First-principles data

crystal, symmetry, theory, mean atomic volume [Å³ per atom], experiment
monoclinic CaC2-II, -, r2SCAN, 16.1, CaC2 (P-1): volume = 16.32 Å³/atom (diffraction)
CuHgInTe3, Cm, r2SCAN+rVV10, 31.5, -
Ca2NbO4, Pbca, r2SCAN, 13.4, -
Cs2MgSiS4, Fddd, HSE06, 32.7, -
Ga2SbSe2, R-3m, r2SCAN+D4, 27.3, -
Sr4Ce4O11(O2), Pm, r2SCANh, 15.4, -
Ag15AlSn7TcSe8S16, P1, r2SCAN+rVV10, 24.6, -
Hg8AlSi2AsTe16, P-4, r2SCAN+rVV10, 32.3, -